r2SCAN predicts that tetragonal SrLa2Fe6Si6 [I4/mmm, tetragonal] has a number of 3p electrons per silicon atom in filled states of 3.2 and a centre of gravity of the occupied Si 3p states with respect to the Fermi energy of -2.90 eV.
r2SCAN gives Sc4AlGe7 [I-4m2] an absorption cross section per unit volume of a small sphere in water from 400 to 700 nm of 14 μm²/μm³ and an absorption cross section per unit volume of a small sphere in water from 700 to 1350 nm of 5.1 μm²/μm³.
r2SCAN predicts that CaSO4·2H2O [C2/c] has a r²SCAN energy gap without spin-orbit interaction of 6.66 eV.
r²SCAN with spin–orbit coupling predicts that triclinic C6H20N6O8Pt [P-1, triclinic] has a valence-band spin splitting Δ_v of 0.00 meV, a k-linear spin-splitting coefficient of the valence band of 0.00 eV Å, a conduction-band spin splitting Δ_c of 0.00 meV and a spin-splitting parameter α of the conduction band of 0.00 eV Å.
r2SCAN predicts that orthorhombic lanthanum tungsten nitride (LaWN3) [Amm2, orthorhombic] has an ε″ (interband, 0.5 eV) of 2.1, an ε″ (interband, 0.75 eV) of 4.5, an ε″ (interband, 1 eV) of 5.4, an ε″ (interband, 1.25 eV) of 4.6, an ε″ (interband, 1.5 eV) of 3.7 and an ε″ (interband, 2 eV) of 3.2.
r2SCAN predicts that LaYBC2 [I4mm] (remark: elastically unstable) has an elastic tensor component C11 of 211 GPa, an elastic tensor component C12 of 74.1 GPa, an elastic tensor component C13 of 21.8 GPa, an elastic tensor component C33 of 297 GPa, an elastic tensor component C44 of -8.1 GPa and an elastic tensor component C66 of 94.4 GPa.
Experimentally, La2ZnTiO6 (P21/c) has a band gap of 3.9 eV (powder, diffuse reflectance). HSE06 predicts that monoclinic lanthanum zinc titanate (La2ZnTiO6) [P21/c, monoclinic] has a calculated E_g of 4.7 eV.
r²SCAN+U shifted to the HSE06 gap predicts that rhombohedral CdCoF6 [R-3, rhombohedral] has a refractive index at 589 nm (E ⊥ c) of 1.80 and a refractive index n in the crystallographic c direction at λ = 589 nm of 1.82.
r²SCAN+U+rVV10 predicts that hexagonal RbCoBr3 [P63/mmc, hexagonal] has a convex hull distance ΔE_hull of 4 meV per atom and a crystal density of 4.41 g/cm^3.
r2SCAN predicts that Ag4SbTe [P4/mmm] has a resistivity–mean free path product along the worst axis of 52.6 ×10⁻¹⁶ Ω m².
r2SCAN predicts that Na2Pd3In [R-3m] has a resistivity–mean free path product along the worst axis of 19.1 ×10⁻¹⁶ Ω m².
GW (G₀W₀@r²SCAN) gives olivine-type CaYGaO4 a calculated smallest direct gap of 6.17 eV, a quasi-particle pole strength at the valence band top of 0.78, a quasiparticle renormalization factor Z at the CBM of 0.85, a calculated SOC-corrected band gap of 6.16 eV and a calculated lowest direct bandgap including spin-orbit interaction of 6.16 eV.
r2SCAN predicts that Sc2Zr5O13 [R3] has a K/μ of 2.11, a v_l of 7.94 km s⁻¹, a transverse speed of sound of 4.28 km s⁻¹, an average sound speed v_avg of 4.78 km s⁻¹, a Debye temperature (Θ_D) of 631 K and a minimum phonon thermal conductivity of 1.8 W/(m·K).
r²SCAN+rVV10 gives monoclinic Rb2Ag2PuTe4 [C2/m, monoclinic] a number of 4p electrons per rubidium atom in filled states of 6.0, a Rb 4p-band center vs. VBM (occupied states) of -11.37 eV, a number of 4d electrons per silver atom in filled states of 9.9, an Ag 4d-band center vs. VBM (occupied states) of -4.02 eV, a number of 6d electrons per plutonium atom in filled states of 2.4 and a number of 5f electrons per plutonium atom in filled states of 5.2.
r2SCAN predicts that HfNbGa2 [Amm2] has a Drude plasma energy ħΩ_p of 4.14 eV, an rms electron group velocity at E_F of 4.82 ×10⁵ m/s, a resistivity–mean free path product (ρλ) of 14.3 ×10⁻¹⁶ Ω m², a lowest Drude plasma frequency of 3.81 eV, a maximum plasma frequency of 4.62 eV and a product of resistivity and electron mean free path along the most favourable axis of 11.8 ×10⁻¹⁶ Ω m².
r²SCAN+rVV10 gives rhombohedral KNa2PuBr6 [R3, rhombohedral] a net spin moment of 0.5 μB per atom.
r2SCAN predicts that monoclinic Ru2Zn6Ge [C2/m, monoclinic] has a mean imaginary dielectric constant ε₂ due to interband transitions at wavelengths of 800 to 2500 nm of 32.
r2SCAN gives tetragonal Sr2ScIr4Ge3 [P-4m2, tetragonal] a wavelength of the reflectance dip of 530 nm and a reflectance R(λ_dip) of 41 %.
r²SCAN+rVV10 predicts that orthorhombic Cs2AgI [Cmcm, orthorhombic] has a reflectance at a wavelength of 450 nm of 17 %, a reflectance at a wavelength of 550 nm of 24 %, a reflectance at a wavelength of 633 nm of 29 % and a reflectance at a wavelength of 650 nm of 29 %.
HSE06 predicts that tetragonal sodium zinc antimonide (NaZnSb) [P4/nmm, tetragonal] has a calculated E_g of 0.1 eV.
r²SCAN+rVV10 predicts that the 99Ru Mössbauer resonance in monoclinic Y6RuTe5 [C2/m, monoclinic] has a Ru isomer shift relative to Ru metal of 0.48 mm/s, an eQV_zz(Ru) of -0.65 mm/s, a ruthenium electric field gradient (V_zz) of -8.41 ×10²¹ V/m² and an electric field gradient asymmetry η at the ruthenium nucleus of 0.30.
HSE06 gives monoclinic Rb2RuBr4Cl2 [C2/m, monoclinic] a calculated E_g of 1.7 eV.
r2SCAN predicts that orthorhombic RuRh3Al4 [Pmmm, orthorhombic] (remark: metallic, and in good metals electrons carry most of the heat) has a Wiedemann–Franz electronic thermal conductivity at 300 K of 250 W/(m·K), a K/μ of 1.69, a v_l of 6.90 km s⁻¹, a transverse speed of sound of 3.97 km s⁻¹, an average sound speed v_avg of 4.41 km s⁻¹, a Debye temperature (Θ_D) of 556 K and a minimum phonon thermal conductivity of 1.5 W/(m·K).
r2SCAN predicts that hexagonal Sr3OsN3 [P63/m, hexagonal] has a convex hull distance ΔE_hull of 0.0 meV per atom, a crystal binding energy relative to isolated atoms of 4.72 eV atom⁻¹, a crystal density of 5.92 g/cm^3 and a SOC-corrected formation energy of -0.731 eV atom⁻¹.
r2SCAN predicts that PbLu2F8 [C2/m] has a lead electric field gradient (V_zz) of 7.52 ×10²¹ V/m², an electric field gradient asymmetry η at the lead nucleus of 0.36, a lutetium electric field gradient (V_zz) of 10.2 ×10²¹ V/m², an electric field gradient asymmetry η at the lutetium nucleus of 0.03, a Lu quadrupolar coupling magnitude of 858 MHz and a Lu NQR frequency ν_NQR (highest line) of 184 MHz.
r2SCAN gives ScPt8 [I4/mmm] an ε′(633 nm) of -12 and an imaginary permittivity ε″ at 633 nm of 22.
r2SCAN gives BiMgIn2O6 [R3] a bismuth electric field gradient (V_zz) of 7.69 ×10²¹ V/m², an electric field gradient asymmetry η at the bismuth nucleus of 0.00, a Bi quadrupolar coupling magnitude of 78.4 MHz, a Bi NQR frequency ν_NQR (highest line) of 13.1 MHz, a magnesium electric field gradient (V_zz) of 0.45 ×10²¹ V/m² and an electric field gradient asymmetry η at the magnesium nucleus of 0.00.
r²SCAN+U predicts that orthorhombic Rb2LiTiF6 [Immm, orthorhombic] has a convex hull distance ΔE_hull of 0.0 meV per atom and a crystal density of 4.02 g/cm^3.
r2SCAN gives orthorhombic Zr7Co2Se2 [Imm2, orthorhombic] a Drude plasma energy ħΩ_p of 2.15 eV, an rms electron group velocity at E_F of 1.97 ×10⁵ m/s, a resistivity–mean free path product (ρλ) of 23.3 ×10⁻¹⁶ Ω m², a lowest Drude plasma frequency of 1.29 eV, a maximum plasma frequency of 3.21 eV and a product of resistivity and electron mean free path along the most favourable axis of 11.7 ×10⁻¹⁶ Ω m².
r²SCAN+rVV10 shifted to the HSE06 gap gives trigonal SrPa2S6 [P-31m, trigonal] an E_onset (direct absorption, α = 1/μm) of 3.04 eV, a calculated energy difference ΔE (absorption onset minus band gap) of 0.12 eV, an E_onset (direct absorption, α = 10/μm) of 3.16 eV, an absorption coefficient at 589 nm from direct transitions of 0.00 per μm and a maximum theoretical PV efficiency for a 0.5-micrometer-thick absorber (direct absorption only) of 4.2 %.
r²SCAN+rVV10 shifted to the HSE06 gap gives orthorhombic Fr2LiAs [Cmcm, orthorhombic] a long-wavelength refractive index of 2.63, a clamped-ion dielectric permittivity ε(∞) of 6.90, a n at 589 nm of 3.48, a birefringence in the long-wavelength limit of 0.031, a birefringence at 589 nm of 0.330 and an E_onset (direct absorption, α = 1/μm) of 1.37 eV.
r2SCAN predicts that Sc4SiSeS2 [P2/m] has a bare conduction-electron plasma energy E_p of 4.19 eV, a lowest principal unscreened plasma frequency of 3.63 eV, an energy of the lowest plasmon mode of 18.53 eV, a solar-weighted absorptance of an optically thick sample of 54 %, a T_lum (film thickness 10 nm) of 42 % and a hyperbolic bandwidth of 0.00 eV.